Computed values

Mg$_{2}$CdSe$_{2}$Te (Cmc2$_{1}$) was studied in LMBJ (remark: doubtful), where its directional harmonic mean hole mass ⟨1/m$_{h}$*⟩⁻¹ equals 0.723 m0.
TaW$_{2}$C$_{2}$ (R-3m) was studied in r2SCAN+rVV10, where its density of states N(E) averaged over approximately E$_{F}$ ± 0.2 eV equals 0.358 states/eV per atom.
C$_{6}$H$_{5}$N$_{3}$OS (P2$_{1}$) was studied in PET-MAD-S 1.6+D3(BJ) (machine-learned potential), where its lowest zone-centre optic mode frequency (negative when imaginary) equals 41.07 1/cm.
Within DFT-r2SCAN, Al$_{4}$ZrGeO$_{10}$ (Amm2) is found to have an electron effective mass m* of 0.56 m0.
Within GFN1-xTB (tight binding), Pb3HgTe4 (P1) (P1 order with 46% unlike pairs) (remark: doubtful) is found to have an isotropic shear modulus μ (Hill approximation) of 43.70 GPa, an E$_{Hill}$ of 112.2 GPa, a frequency of the highest optical mode at Γ in the computed cell of 160.8 1/cm, an energy relative to the C2/m ordering of 1.961 meV atom⁻¹, a Poisson's ratio (Hill) of 0.284 and a speed of sound (longitudinal, polycrystalline) of 3.929 km/s.
Lu$_{2}$ScNbO$_{7}$ (Cmcm) was studied in DFT-PBEsol, where its E$_{f}$ equals -3.29 eV per atom.
Pb4GeS2Se3 (R-3m) was studied in MS-PBEl (remark: doubtful: it includes the strain energy of another functional's geometry), where its E$_{f}$ equals -0.39 eV per atom.
MgCd2Sn3O6 (P4mm) was studied in r2SCAN+rVV10 (remark: doubtful: the gap is so narrow that the bands may be crossed or inverted), where its calculated band-gap energy equals 0.14 eV.
Within DFT-r2SCAN, iron digermanide (FeGe$_{2}$) (I4/mcm) (+3% strain applied along the [100] axis) (remark: doubtful: the average over energy may be far from the value at the Fermi level itself, and can even change the other way) is found to have a density of states N(E) averaged over approximately E$_{F}$ ± 0.2 eV of 0.381 states/eV per atom.
Within DFT-r2SCAN, Sr$_{3}$Mg$_{2}$P$_{4}$ (C2/m) (+2% biaxial strain parallel to (100), zero out-of-plane strain) (remark: doubtful: the gap is so narrow that the bands may be crossed or inverted) is found to have a calculated band-gap energy of 0.13 eV.
Within r2SCAN+D3(BJ), C$_{9}$H$_{7}$P$_{3}$ (P-1) is found to have a ρ of 1.393 g/cm3, a mean distance to the closest neighbouring atom of 1.236 Å, an a of 3.997 Å, a unit-cell edge length b of 9.286 Å, a unit cell dimension c of 13.62 Å and a first-shell ⟨d⟩ at the P site of 1.698 Å.
Within PET-OMat-S (machine-learned potential), Co$_{3}$Pt$_{4}$Cu$_{5}$ (P3m1) (-1.5% strain applied along the [11-20] axis) is found to have a volume of 13.1 Å^3/atom.
RhGa2Al6 (P-62m) was studied in DFT-PBEsol, where its bulk modulus B equals 91 GPa.
Zr4Ta2SiC4 (C2/m) (at 8 GPa) was studied in DFT-HSE06, where its volume equals 13.9 Å^3/atom.
Within OFR2, MnFe11Ir4 (Pm-3m) (+1.6% biaxial strain in the (001) plane, other dimensions held) is found to have a calculated band-gap energy of 0.00 eV.
Fe$_{4}$Co$_{3}$ (I4/mmm) (at p = 8 GPa) was studied in DFT-PBEsol, where its density of states N(E) averaged over approximately E$_{F}$ ± 0.2 eV equals 0.775 states/eV per atom, its spin polarisation near the Fermi level equals -59.06 % and its largest on-site spin moment equals 2.640 μ_B.
AgAlPbS$_{4}$ (C2) was studied in DFT-HSE06, where its ρ equals 4.486 g/cm3, its mean distance to the closest neighbouring atom equals 2.330 Å, its a equals 7.945 Å, its unit-cell edge length b equals 11.12 Å, its unit cell dimension c equals 12.47 Å and its conventional unit cell angle β equals 108.4 deg.
NiPt (Amm2) (+1% strain applied along the [001] axis) was studied in BLYP, where its magnetic moment per atom equals 0.56 μB per atom. As measured, unstrained Ni0.5Pt0.5 (alloy, Fm-3m) has a saturation moment per atom of 0.22 μB (average moment per atom).
NbAg5 (P4/mmm) (on the lattice of ZrAg5) was studied in DFT-HSE06, where its density of states N(E) averaged over approximately E$_{F}$ ± 0.2 eV equals 0.487 states/eV per atom.
Within MACE-MPA-0 (machine-learned potential), Ba$_{2}$Lu$_{2}$O$_{5}$ (Ima2) is found to have a lowest zone-centre optic mode frequency (negative when imaginary) of 66.10 1/cm.
Hf7Rh6 (R-3m) was studied in DFT-r2SCAN, where its density of states N(E) averaged over approximately E$_{F}$ ± 0.4 eV equals 0.761 states/eV per atom.
Within AM05, CaYAu$_{2}$Sn$_{2}$ (P-3m1) is found to have an E$_{f}$ of -0.76 eV per atom.
yttrium oxytelluride (Y$_{2}$O$_{2}$Te) (I4/mmm) (ε$_{biax}$ = +1% in the (110) plane) was studied in DFT-PBEsol, where its lowest zone-centre optic mode frequency (negative when imaginary) equals 62.29 1/cm, its average high-frequency dielectric constant equals 7.193 and its static refractive index n(0) averaged over directions equals 2.682.
Sc$_{6}$As$_{4}$TeS (C2/m) (+2% strain applied along the [001] axis) was studied in DFT-PBEsol, where its volume equals 20.3 Å^3/atom.
Within rVV10, C9H6FeO8 (P-1) (at 1.5 GPa) is found to have a calculated smallest direct gap of 2.255 eV.
Within r2SCAN0, MgSc$_{2}$SnO$_{6}$ (P-6m2) is found to have a calculated band-gap energy of 3.56 eV.
In3Ga2P2As3 (Imm2) (-2.4% biaxial strain in the (010) plane) was studied in DFT-HSE06, where its calculated smallest direct gap equals 1.061 eV, its elastic strain energy equals 13.38 meV atom⁻¹ and its mean in-plane stress (negative in compression) equals -4.029 GPa.
Mg5TaO6 (C2/m) was studied in DFT-r2SCAN (remark: doubtful: a missing or small moment may come from starting with too little spin, or none), where its bulk modulus B equals 160 GPa.
Cd6InSb (I4/mmm) was studied in DFT-HSE06, where its calculated band-gap energy equals 0.00 eV.
Within MACE-MPA-0 (machine-learned potential), Mn$_{2}$Co$_{3}$Au$_{3}$ (Pmmm) is found to have an E$_{f}$ of 0.10 eV per atom.
Within LDA (VWN), RbErS$_{2}$ (R-3m) is found to have a magnetic moment per atom of 0.75 μB per atom.
IrCo$_{3}$ (Imm2) was studied in MACE-MPA-0 (machine-learned potential), where its volume equals 12.0 Å^3/atom.